r2SCAN run on Sc5TiIn2N2 [I4/mmm, tetragonal] finished: density of states within about 0.4 eV of the Fermi level = 0.520 states/eV per atom, energy of mixing from Ti3InN and Sc3InN in the Pm-3m structure = 20.55 meV/atom
r2SCAN run on AcAgOSe [P4/nmm, tetragonal], +0.5% biaxial strain in the (110) plane finished: volume = 21.5 Å³ per atom
MS1 run on ZrTaV10 [C2/m, monoclinic] finished: density of states within about 0.4 eV of the Fermi level = 1.606 states/eV per atom
BLYP run on Mg2CoSn [P63/mmc], +1% uniaxial strain along [11-20] finished: density of states within about 0.2 eV of the Fermi level = 0.571 states/eV per atom
r2SCAN+SOC run on Fe3Si [Fm-3m], -3.6% uniaxial strain along [110] finished: density of states within about 0.2 eV of the Fermi level = 0.686 states/eV per atom, largest spin moment on one atom = 2.618 μB, largest orbital moment on one atom, in size = 0.050 μB; vs experiment: unstrained Fe3Si (Cu2MnAl type, Fm-3m): ordered moment = 2.15 μB (for Fe, Fe II site)
r2SCAN run on lithium zinc nitride [R3m, rhombohedral] finished: formation energy = -0.21 eV per atom; vs experiment: LiZnN (F-43m): formation enthalpy = -137 kJ/mol (powder, high-temperature oxide melt drop solution calorimetry)
PBEsol run on Ca2Sb [P4/nmm] finished: formation energy = -0.82 eV per atom
PET-OMAD-S (machine-learned potential) run on Ga5PSb4 [Cm] finished: bulk modulus = 53 GPa
MACE-MPA-0 (machine-learned potential) run on Hf2V3Pt [R-3m, rhombohedral] finished: elastic constant C44 = 58.45 GPa, Poisson's ratio (Hill average) = 0.362, longitudinal speed of sound in a polycrystal = 4.502 km/s, transverse speed of sound in a polycrystal = 2.094 km/s, elastic Debye temperature = 276.1 K
RS-DDH run on AlSnTe3 [P-31m, trigonal], +2% biaxial strain in the (0001) plane, other dimensions held finished: calculated band gap = 0.70 eV
r2SCAN run on tetragonal zircon bismuth vanadium tetraoxide [I41/amd, tetragonal] finished: mean lattice thermal conductivity at 300 K = 2.236 W/(m K), lattice thermal conductivity across the c axis at 300 K = 1.886 W/(m K), lattice thermal conductivity along the c axis at 300 K = 2.937 W/(m K), mean lattice thermal conductivity at 300 K with a single isotope of each element = 2.237 W/(m K); vs experiment: BiVO4 (C2/c): thermal conductivity = 1.74 W/(m K) (polycrystal, 96% dense, 295 K, laser flash diffusivity with DSC heat capacity)
PET-OMat-S (machine-learned potential) run on MoP [P-6m2], +1.5% biaxial strain in the (11-20) plane finished: energy relative to the unstrained cell = 9.521 meV/atom, mean in-plane stress, positive in tension = 6.936 GPa